First-principles data

## hexagonal GaP
DFT-HSE06 results
calculated band-gap energy: 2.20 eV
experiment: GaP (wurtzite, P63mc): band gap 2.13 eV (nanostructure, 4 K)

## InLa$_{2}$Si$_{2}$ (Pbam, No. 55)
DFT-r2SCAN results
calculated band-gap energy: 0.00 eV

## P$_{2}$S$_{3}$ (C2/m, No. 12)
an optimally tuned hybrid results
calculated band-gap energy: 0.63 eV

## CuNa$_{2}$As (Cmcm, No. 63)
r2SCAN+rVV10 results
calculated band-gap energy: 0.83 eV

## Ag2ZnSnTe4 (I-4)
DFT-HSE06 results
calculated band-gap energy: 0.90 eV

## Ta$_{2}$Sr$_{3}$O$_{8}$ (C2/m, No. 12), no spin
DFT-HSE06 results
calculated band-gap energy: 5.62 eV

## α'-Sr$_{2}$SiO$_{4}$ (Pnma, No. 62)
DFT-HSE06 results
calculated band-gap energy: 6.24 eV

## In$_{2}$CaP$_{2}$ (P6$_{3}$/mmc, No. 194)
an optimally tuned hybrid with spin-orbit coupling results
calculated band-gap energy: 1.16 eV

## hexagonal BaPtO3 (P63mc, hexagonal)
DFT-HSE06 results
calculated band-gap energy: 3.73 eV

## rock-salt ZnO (Fm-3m, No. 225)
DFT-HSE06 results
calculated band-gap energy: 2.74 eV
experiment: ZnO (adamantine, P63mc): band gap 3.3 eV (300 K)

## NaB$_{3}$H$_{8}$ (Pmn2$_{1}$, No. 31)
DFT-HSE06 results
calculated band-gap energy: 6.94 eV

## Ag$_{2}$Se (Pnma, No. 62)
DFT-HSE06 results
calculated band-gap energy: 0.29 eV
experiment: Ag2Se (P212121): band gap 0.08 eV (293 K)

## AlYTe$_{3}$ (Ama2, No. 40)
DFT-HSE06 results
calculated band-gap energy: 1.62 eV

## SbAs$_{3}$Te$_{6}$ (P2$_{1}$/m, No. 11)
r2SCAN+rVV10 results
calculated band-gap energy: 0.43 eV

## HfMgO$_{3}$ (R3c, No. 161)
DD-r2SCANH with spin-orbit coupling results
calculated band-gap energy: 8.14 eV

## Pt$_{2}$S$_{3}$ (R-3m, No. 166)
DFT-HSE06 results
calculated band-gap energy: 0.00 eV